Li2ZnBe3B2O8 (P-4) was studied in r²SCAN, where its cell volume per atom equals 7.5 Å³ per atom.
InGaAl2N4 (Pmn21) was studied in r2SCAN+rVV10, where its cell volume per atom equals 11.7 Å³ per atom.
Within r²SCAN, ThTa3Ni2 (P6/mmm) is found to have a cell volume per atom of 19.0 Å³ per atom.
Within GGA-PBEsol, W2Be (I4/mcm) is found to have a cell volume per atom of 12.9 Å³ per atom.
Within r²SCAN, ZrWNi6 (P-6m2) is found to have a cell volume per atom of 12.1 Å³ per atom.
NaSi5N7 (P63mc) was studied in r²SCAN, where its cell volume per atom equals 9.7 Å³ per atom.
Nd3Pt2Al7 (R-3m) was studied in r²SCAN, where its cell volume per atom equals 19.8 Å³ per atom.
Y2BiInTa2O12 (P2/c) was studied in r²SCAN, where its cell volume per atom equals 12.6 Å³ per atom.
TiO2(B) (C2/m) was studied in r²SCAN, where its cell volume per atom equals 11.9 Å³ per atom. As measured, TiO2 (P42/mnm) has a volume of 10.40 Å³/atom (diffraction).
Within r2SCAN+rVV10, Y5C2Te3 (P-6m2) is found to have a cell volume per atom of 23.5 Å³ per atom.
Y2O2(O2) (P3121) was studied in r²SCAN, where its cell volume per atom equals 12.8 Å³ per atom. Measurements on Y2O2(O2) (P21/c) find a volume of 17.16 Å³/atom (diffraction).
Within r²SCAN, Li2SrHfO4 (I-42m) is found to have a cell volume per atom of 12.6 Å³ per atom.
Within r²SCAN, C (Fd-3m) is found to have a cell volume per atom of 5.6 Å³ per atom. In the lab, it shows a volume of 5.67 Å³/atom (diffraction).
Hg7CdInGa15O32 (R3m) was studied in r2SCAN+rVV10, where its cell volume per atom equals 11.7 Å³ per atom.
CaSc6Bi3 (P4mm) was studied in r²SCAN, where its cell volume per atom equals 26.9 Å³ per atom.
YPt2O4 (I41/a) was studied in r²SCAN, where its cell volume per atom equals 12.0 Å³ per atom.